Calculated properties

r2SCAN+U run on Ta2MoO6 (P-31m, no. 162) finished: mean atomic volume = 11.9 Å³/atom
r2SCAN+rVV10 run on Li2CuP (P63/mmc) finished: mean atomic volume = 13.3 Å³/atom [observed: volume 13.67 Å³/atom (150 K, diffraction)]
r2SCANh run on Be16PbSi15As16P16 (P1, no. 1) finished: mean atomic volume = 17.9 Å³/atom
r2SCAN+rVV10 run on Sn2P2Se6 (P21/c) finished: mean atomic volume = 25.8 Å³/atom [observed: volume 25.25 Å³/atom (diffraction)]
hybrid DFT (HSE06) run on NbSb3O8 (P1, no. 1) finished: mean atomic volume = 13.3 Å³/atom
DFT (r2SCAN) run on FePt15Sc16O56 (R-3m, no. 166) finished: mean atomic volume = 10.8 Å³/atom
DFT (r2SCAN) run on Ca4Ir3O10 (P21/c, no. 14) finished: mean atomic volume = 12.5 Å³/atom
r2SCANh run on Mg32Si15P (Im-3m), no spin finished: mean atomic volume = 21.0 Å³/atom
rev-vdW-DF2 run on Ga7BSe20 (Cm) finished: mean atomic volume = 24.5 Å³/atom
DFT-PBEsol run on MgIrO4 (P21/c, no. 14) finished: mean atomic volume = 10.7 Å³/atom
r2SCAN+U run on La15Ni8O32 (Cm, no. 8) finished: mean atomic volume = 13.5 Å³/atom
DFT-PBEsol run on HfPtGe (Pnma) finished: mean atomic volume = 16.5 Å³/atom
DFT (r2SCAN) run on TaNiB (Cmcm, no. 63) finished: mean atomic volume = 11.0 Å³/atom
DFT (r2SCAN) run on Nb2GeC MAX phase finished: mean atomic volume = 14.3 Å³/atom
r2SCANh run on KCu2NbS4 (Ama2, no. 40) finished: mean atomic volume = 23.7 Å³/atom
DFT (r2SCAN) run on Li12PtPa3Se16 (C2, no. 5) finished: mean atomic volume = 21.7 Å³/atom
DFT (r2SCAN) run on Ni2CuIn (Fm-3m, no. 225) finished: mean atomic volume = 12.9 Å³/atom
r2SCAN+rVV10 run on RbCuZrTe3 (Cmcm, no. 63) finished: mean atomic volume = 30.4 Å³/atom
r2SCAN+rVV10 run on HfGa (P4/mmm, no. 123) finished: mean atomic volume = 17.9 Å³/atom [observed: HfGa (Pbcm): volume 18.35 Å³/atom (diffraction)]
DFT (r2SCAN) run on SrNdCuS3 (Pnma) finished: mean atomic volume = 23.0 Å³/atom
DFT-PBEsol run on double perovskite LiLa2RuO6 finished: mean atomic volume = 12.1 Å³/atom [observed: volume 12.20 Å³/atom (diffraction)]
r2SCAN+U+rVV10 run on LiMnI3 (C2/m) finished: mean atomic volume = 35.6 Å³/atom
DFT (r2SCAN) run on Be7TlSn8As16 (I-4, no. 82) finished: mean atomic volume = 23.2 Å³/atom
PBE0 run on NaSrHf7O16 (P1, no. 1) finished: mean atomic volume = 12.5 Å³/atom
DFT-PBEsol run on CrB-type HfAl finished: mean atomic volume = 18.5 Å³/atom
r2SCANh run on Hg4Te2SeS (I-42m, no. 121) finished: mean atomic volume = 31.2 Å³/atom
hybrid DFT (HSE06) run on Li5Ni3Sn2O10 (P1, no. 1) finished: mean atomic volume = 9.4 Å³/atom
r2SCAN+rVV10 run on Al2S3 (Cc, no. 9), spin polarization neglected finished: mean atomic volume = 21.4 Å³/atom
DFT (r2SCAN) run on Rb2MnTe2 (Ibam, no. 72) finished: mean atomic volume = 39.9 Å³/atom [observed: volume 39.08 Å³/atom (diffraction)]
optB86b-vdW run on alpha-PtO2 (P-3m1, no. 164) finished: mean atomic volume = 11.7 Å³/atom
r2SCAN+rVV10 run on CsCu2In9 (P6/mmm, no. 191) finished: mean atomic volume = 25.5 Å³/atom
DFT (r2SCAN) run on Sr2As (I4/mmm, no. 139) finished: mean atomic volume = 32.9 Å³/atom